Calculated properties

Within LDA, tetragonal Zr5Se4 [No. 87] is found to have a DOS near EF (about ±0.2 eV) of 0.678 states/eV per atom.

Within PBEsol+SOC, CuV2O6 [P-1] is found to have a net spin moment of 0.1 μB/atom.

orthorhombic Hf2SnO [No. 43] (at a pressure of 6 GPa) was studied in GGA-PBEsol, where its V/N equals 17 Å³ per atom.

Cr2PdB2 [Immm] was studied in MACE-MPA-0 (machine-learned potential) (remark: not the ground state; doubtful: the cell is unstable against strain in DFT), where its isotropic shear modulus μ (Hill approximation) equals 81.40 GPa, its VRH Young's modulus equals 217.7 GPa, its isotropic Poisson ratio (VRH) equals 0.337, its polycrystalline P-wave velocity equals 6.554 km s⁻¹, its polycrystalline transverse sound velocity equals 3.248 km s⁻¹ and its Debye temperature derived from elastic moduli equals 504.0 K.

Within HISS, rhombohedral ScCuTe2 [No. 166] is found to have a calculated minimum direct band gap of 2.074 eV.

Within TM, orthorhombic Sr4PdAu3 [No. 25] (+1.5% axial strain along [001] at fixed cross-section) is found to have a calculated energy gap of 0.0 eV.

Within HSE06+D3(BJ), tetragonal Ag2Bi2ZrO4Se2 [No. 139] is found to have a calculated energy gap of 1.4 eV.

Nb4Ge2BC [P312] was studied in GGA-PBEsol, where its V/N equals 14 Å³ per atom.

hexagonal HfRuGe [No. 187] (using the NbRuGe cell parameters) was studied in LDA, where its calculated energy gap equals 0.0 eV.

3C-SiC was studied in MACE-MPA-0 (machine-learned potential), where its E_form equals -0.3 eV per atom. As measured, SiC (F-43m) has a formation enthalpy of -73.1 kJ/mol (give or take 0.033, at 298 K).

Within SevenNet-l3i5 (machine-learned potential), rhombohedral ZnSnO3 [No. 155] is found to have an isotropic shear modulus μ (Hill approximation) of 48.67 GPa, a VRH Young's modulus of 131.8 GPa, a C11 of 242.0 GPa, a C12 of 136.7 GPa, a C13 of 95.35 GPa and a C33 of 227.8 GPa.

trigonal MoSiO2 [No. 156] was studied in r2SCAN+rVV10, where its DOS near EF (about ±0.2 eV) equals 0.341 states/eV per atom and its average vF equals 5.507 10⁵ m/s.

tetragonal GeTiO3 [No. 99] (at a pressure of 16 GPa) was studied in HSE06+BSE, where its refractive index n at 589 nm with electron-hole interaction equals 2.717.

Within r²SCAN, Hf2FeNi9 [P4/mmm] is found to have a DOS near EF (about ±0.4 eV) of 0.348 states/eV per atom, a spin polarization ratio near the Fermi energy of -48.58 % and a largest on-site spin moment of 3.352 μ_B.

tetragonal LaAgIn4Ga2 [No. 123] was studied in GGA-PBEsol, where its DOS near EF (about ±0.2 eV) equals 0.279 states/eV per atom.

MoTiS2Se2 [P-6m2] was studied in rev-vdW-DF2, where its DOS near EF (about ±0.2 eV) equals 0.456 states/eV per atom.